DFT results

Ge1 N4 Si2 (space group No. 6)
functional: HSE06@PBE
calculated E<sub>g</sub>: 5.00 eV

Ga5P3As2 (space group I-4m2)
functional: HSE06
calculated E<sub>g</sub>: 1.86 eV
experiment: GaAs0.4P0.6 (alloy, F-43m): band gap 2.1 eV (300 K)

Ag1 Bi1 Cl1 P1, nanosheet, biaxially strained in plane by +2%
functional: HSEsol
calculated direct band gap: 1.334 eV

Al3 As2 P1 (space group No. 156), +1.5% biaxial strain parallel to (11-20)
functional: GFN1-xTB (tight binding)
strain energy: 3.844 meV per atom
mean in-plane stress (negative in compression): 1.880 GPa

Ge2 Pb1 Si1 (space group No. 156), +1.2% [11-20]/[1-100] shear strain
functional: PBE
density of states at the Fermi energy: 0.160 states/eV per atom
mean carrier speed at the Fermi energy: 3.583 10⁵ m/s
strain energy: 0.328 meV per atom
shearing stress (τ): 0.326 GPa

Pb (space group Im-3m)
functional: SevenNet-0 (machine-learned potential)
atomic volume: 32.0 Å³ per atom
experiment: Pb (Fm-3m): volume 30.32 Å³/atom (diffraction)

Fe1 Ni2 Zn1 (space group No. 47)
functional: PBE
average DOS within approximately ±0.2 eV of the Fermi level: 0.679 states/eV per atom
mean carrier speed at the Fermi energy: 3.678 10⁵ m/s
spin polarization near E<sub>F</sub>: -52.28 %
largest local magnetic moment (spin contribution): 2.756 μ_B

Ag1 Br1 Cl1 Li1 (space group No. 123)
functional: PBE
bulk modulus B<sub>0</sub>: 35 GPa

Mo4 S3 Se5 (space group No. 156), +1.6% biaxial strain parallel to (0001), zero out-of-plane strain
functional: MACE-MPA-0+D3(BJ) (machine-learned potential)
strain energy: 7.915 meV per atom
mean in-plane stress (negative in compression): 3.889 GPa

hafnium pentatelluride, nanosheet
functional: LAK
electron work function: 4.27 eV

Si2Bi3PO14 (space group P1)
functional: revPBE+D3(BJ)
calculated direct band gap: 0.804 eV

Sn2CSi5 (space group Cmm2), -1.5% uniaxial strain along [010]
functional: PBEsol
strain energy: 1.740 meV per atom
axial stress under uniaxial loading (tensile positive): -1.802 GPa

Ir3 Ni2 Ru1 Si3 (space group No. 156), uniaxially strained by -3% along [0001]
functional: r2SCAN+rVV10
average DOS within approximately ±0.2 eV of the Fermi level: 0.659 states/eV per atom

Ge8 S1 Se7 (space group No. 8)
functional: rev-vdW-DF2
atomic volume: 23.2 Å³ per atom

Bi1 Sb1 Sn1 Te4 (space group No. 119)
functional: PET-OMAD-S (machine-learned potential)
atomic volume: 33.0 Å³ per atom

CuAu-ordered InGaP<sub>2</sub> (space group No. 115)
functional: HSE06
calculated E<sub>g</sub>: 1.64 eV
experiment: InGaP2 (alloy, F-43m): band gap 1.9 eV (295 K)